Task: estimate the PBEsol result for NaInSe2 (space group R-3m) (remark: without LO-TO splitting).
Answer: highest zone-center phonon 201 cm-1

Task: estimate the vdW-DF-cx result for CuGaSe2 (space group R-3m, No. 166).
Answer: volume 23.4 Å³/atom
When CuGaSe2 (I-42d) is measured, the volume is 21.76 Å³/atom (293 K, diffraction).

Task: estimate the HSE06@PBE result for antifluorite Na2Se.
Answer: calculated smallest direct gap 2.932 eV

Task: estimate the EAM (force field) result for Ag2CuAl (space group I-4m2, No. 119) (remark: without LO-TO splitting).
Answer: highest zone-center phonon 249 cm-1

Task: estimate the PBEsol result for NaAg3Cl4 (space group Pm-3m, No. 221).
Answer: bulk modulus 49 GPa

Q: What does LDA give for MgCu2Ge (space group Fm-3m, No. 225) (constrained to the LiCu2Ge lattice)?
A: The density of states within about 0.2 eV of the Fermi level is 0.188 states/eV per atom and the mean Fermi velocity is 7.813 10⁵ m/s.

Task: estimate the PBEsol result for Sr4Se3O (space group Pm-3m).
Answer: formation energy -2.04 eV/atom

Task: estimate the HSE03 result for Al2AsSb (space group P-4m2, No. 115) (+1% (001) biaxial strain).
Answer: calculated smallest direct gap 1.222 eV

Task: estimate the PBE result for B3 AlP (+1.5% (001) biaxial strain) (remark: doubtful: the result may have an error that comes from the set-up or the analysis).
Answer: electron effective mass 0.36 m_e

Q: What does PET-MAD-S 1.6 (machine-learned potential) give for TaWAl4 (space group P4/mmm, No. 123) (remark: doubtful: the cell is unstable against strain in DFT)?
A: The elastic constant C11 is 141.8 GPa, the elastic constant C12 is 217.3 GPa, the elastic constant C13 is 79.52 GPa, the elastic constant C33 is 253.4 GPa and the elastic constant C44 is 154.1 GPa.

Q: What does PBEsol give for wurtzite BeSe?
A: The elastic constant C13 is 32.59 GPa, the elastic constant C33 is 182.2 GPa, the elastic constant C44 is 44.16 GPa, the Poisson's ratio (Hill average) is 0.230, the longitudinal speed of sound in a polycrystal is 5.900 km/s and the transverse speed of sound in a polycrystal is 3.495 km/s.

Task: estimate the PBEsol result for NaAlSi (space group P4/nmm) (at 2 GPa).
Answer: change in volume -4.215 %

Task: estimate the LDA result for CsCl-type LuZn.
Answer: density of states within about 0.2 eV of the Fermi level 0.913 states/eV per atom and mean Fermi velocity 3.680 10⁵ m/s

Q: What does PBEsol give for L12 Pt3In (space group Pm-3m, No. 221)?
A: The density is 18.26 g/cm³, the mean distance to the nearest neighbour is 2.823 Å, the lattice constant a is 3.993 Å and the mean distance from the In site to its 12 nearest neighbours is 2.823 Å.
In experiments on Pt3In (Pm-3m), the density is 18.33 g/cm³ (yixunite) and a = 3.988 Å (diffraction).

Task: estimate the PET-OMAD-S (machine-learned potential) result for zinc-blende CdS (+3% (001) biaxial strain).
Answer: energy relative to the unstrained cell 5.999 meV/atom and mean in-plane stress, positive in tension 1.331 GPa

Task: estimate the r2SCAN result for B2 MgY (space group Pm-3m).
Answer: electron-phonon coupling constant λ 0.386 and electrons' mean free path at 300 K 4.069 nm

Q: What does PBEsol give for antiperovskite Ni3CdC?
A: The formation energy is -0.04 eV/atom.

Task: estimate the r2SCAN result for rock-salt CaS (space group Fm-3m, No. 225) (under 3 GPa pressure).
Answer: volume 22.2 Å³/atom
Measurements on CaS (Fm-3m) at ambient pressure find a volume of 23.03 Å³/atom (diffraction).

Q: What does PBEsol give for Ca2SO (space group P4/mmm, No. 123)?
A: The volume is 18.5 Å³/atom.

Q: What does PET-OMAD-S (machine-learned potential) give for Si-II?
A: The shear modulus (Hill average) is 46.22 GPa, the Young's modulus (Hill average) is 121.8 GPa, the elastic constant C11 is 160.2 GPa, the elastic constant C12 is 118.8 GPa, the elastic constant C13 is 71.46 GPa and the elastic constant C33 is 165.9 GPa.
When Si (Fd-3m) is measured, the shear modulus is 64.1 GPa and the Young's modulus is 179 GPa.

Task: estimate the LDA result for ZnGeN2 (space group R3m, No. 160) (remark: without LO-TO splitting).
Answer: highest zone-center phonon 783 cm-1
When ZnGeN2 (Pna21) is measured, the highest zone-centre phonon is 785.9 cm⁻¹ (single crystal, polarized micro-Raman).

Q: What does PBEsol give for zinc-blende BeS (space group F-43m) (at 3 GPa)?
A: The hole mass (harmonic mean over directions) is 0.446 m_e, the shear modulus (Hill average) is 68.44 GPa, the Young's modulus (Hill average) is 169.7 GPa, the elastic constant C11 is 172.8 GPa and the elastic constant C12 is 76.74 GPa.

Task: estimate the PET-MAD-S 1.6 (machine-learned potential) result for zinc-blende ZnTe.
Answer: volume 28.5 Å³/atom
In experiments on ZnTe (F-43m), the volume is 28.22 Å³/atom (diffraction).

Q: What does PBEsol give for BaCO3 (space group R3m, No. 160) (uniaxial strain ∥ [0001]: +4.5%, transverse dimensions constant)?
A: The energy relative to the unstrained cell is 3.095 meV/atom and the uniaxial stress, positive in tension is 1.744 GPa.